{"compound": "zinc-blende ZnSe", "space_group": "F-43m", "method": "PBE+D3", "remark": "without LO-TO splitting", "top zone-centre optical mode [cm^-1]": 211, "experiment": "highest zone-centre phonon 207 cm⁻¹ (zincblende, Raman scattering)"}
{"compound": "K2CuMnF6", "space_group": "#99", "method": "PBE+U", "largest on-site spin moment [Bohr magnetons]": 4.600}
{"compound": "ZrTaC2", "space_group": "#166", "method": "revPBE", "DOS within ~0.2 eV of EF [states/eV per atom]": 0.286, "average vF [10⁵ m/s]": 7.246}
{"compound": "NaLaTe2", "space_group": "R-3m", "method": "DFT-PBEsol", "lowest ω_opt(Γ) (< 0 if imaginary) [cm^-1]": 89.57, "average high-frequency dielectric constant": 7.426, "long-wavelength refractive index n∞ averaged over polarisation directions": 2.725, "extraordinary minus ordinary refractive index": -0.335}